Computed values

Crystal  Space group  System  Theory  Volume [Å³/atom]  experimental value
Al2BPAs2  P3m1, no. 156  at 3 gigapascals  PET-MAD-S 1.6 (machine-learned potential)  18.5  -
SiP  P-3m1  -1% biaxial strain in the (0001) plane  r2SCAN+rVV10  20.4  unstrained SiP (Cmc21): volume 20.64 Å³/atom (293 K, diffraction)
ordered Mg0.25Zn0.75S0.75Se0.25  R3m, no. 160  -  SevenNet-l3i5 (machine-learned potential)  21.8  -
AgGaSTe  I212121  -  PBEsol  25.0  -